First-principles data

tetragonal Ni-Ga-Al-In compound Ni6Ga4AlIn (space group I4/mmm) by GGA-PBEsol => electronic DOS in a window of about ±0.4 eV centered on the Fermi energy 0.439 states/eV per atom
tetragonal Hf-V-Al compound HfV2Al4 (space group I4/mmm), in the HfV2Ga4 lattice by GGA-PBEsol => min. optical phonon freq. at Γ (imag. as negative) 118.5 cm^-1
Rb2Al2SiGe (space group Amm2) by HSE => theoretical band gap 0.70 eV
Ba10MgCd (space group I4/mmm) by MACE-MPA-0 (machine-learned potential) => min. optical phonon freq. at Γ (imag. as negative) 26.16 cm^-1
Pd3Cu (space group Pmm2) by EAM (force field) => V/N 14.2 Å³ per atom
monoclinic Hg2Te2SeS3 (space group Cm) by MACE-MPA-0+D3(BJ) (machine-learned potential) (remark: doubtful: it relaxed to a cell whose proportions differ from the given one's by over 8%) => V/N 25.5 Å³ per atom
2H-aluminum nitride by r²SCAN => average κL at 300 K 328.6 W m⁻¹ K⁻¹, lattice thermal conductivity κL along c at 300 K 313.3 W m⁻¹ K⁻¹, Tr(κL)/3 at 300 K with zero isotopic mass variance 329.0 W m⁻¹ K⁻¹ [measured: thermal conductivity = 316 W/(m K) (single crystal, 295 K), thermal conductivity = 170 W/(m K) (packaging ceramic)]
Hf3BN (space group R3m) by r²SCAN => ΔEf -0.99 eV/atom
tetragonal Rh-Pd-Zn compound Rh2PdZn3 (space group P4/mmm) by optPBE-vdW => V/N 14.1 Å³ per atom
hexagonal W6GeSi2 (space group P-62m) by PET-OMat-S (machine-learned potential) => bulk modulus B0 247 GPa
tetragonal Cd-Sc-Ag compound CdSc2Ag (space group P4/mmm) by MS2 => electronic DOS in a window of about ±0.2 eV centered on the Fermi energy 0.757 states/eV per atom, average vF 3.609 10⁵ m/s
orthorhombic Rh-In compound RhIn2 (space group Cmc21) by WC => electronic DOS in a window of about ±0.2 eV centered on the Fermi energy 0.448 states/eV per atom
PtPd2Li (space group P4/mmm) by r2SCAN+rVV10 => V/N 14.0 Å³ per atom
hexagonal cadmium diphosphide (space group P63/mmc) by MACE-MPA-0 (machine-learned potential) (remark: doubtful: it relaxed to a cell whose proportions differ from the given one's by over 8%) => V/N 26.2 Å³ per atom [measured: CdP2 (Pna21): volume = 23.07 Å³/atom (diffraction)]
monoclinic ordered Hf0.5Ti0.5S2 (space group C2/c) by DFT-LDA (remark: doubtful: the gap is so narrow that the bands may be inverted) => CBM effective mass 0.59 m0
orthorhombic Au-Zn-Al compound Au3Zn2Al (space group Cmmm), at p = 10 GPa by PET-OMat-S (machine-learned potential) => V/N 15.1 Å³ per atom
tetragonal Ti-Ni-In compound TiNiIn5 (space group P4/mmm) by PET-OMat-S (machine-learned potential) => V/N 21.0 Å³ per atom
monoclinic CdAgCuSiS2Te2 (space group C2) by GGA-PBEsol => ΔEf -0.27 eV/atom
monoclinic ZrLi2KCsTe4 (space group P2) by GGA-PBEsol => hole effective mass (harmonic mean over directions) 0.640 m0, G_VRH 7.75 GPa, VRH Young's modulus 19.54 GPa, Poisson's ratio (Hill) 0.261, aggregate compressional wave velocity VP 2.405 km/s
orthorhombic iridium palladium oxide IrPdO4 (space group Cmmm) by HSE (remark: without LO-TO splitting) => ω_max(Γ) 756 cm^-1
Heusler FeCo2Ge (space group Fm-3m), +2.4% uniaxial strain along [110], other dimensions held by WC => magnetic moment per atom 1.38 Bohr magnetons per atom [measured: unstrained FeCo2Ge (Fm-3m): saturation moment per atom = 1.427 μB (polycrystal, 1.8 K, VSM)]
rhombohedral SrKSCl (space group R3m) by GGA-PBEsol (remark: doubtful) => hole effective mass (harmonic mean over directions) 1.563 m0
orthorhombic Nb-Mo compound NbMo7 (space group Cmmm) by HSE => V/N 15.7 Å³ per atom
orthorhombic K4SiGeSb4 (space group I222) by DFT-LDA => V/N 34.0 Å³ per atom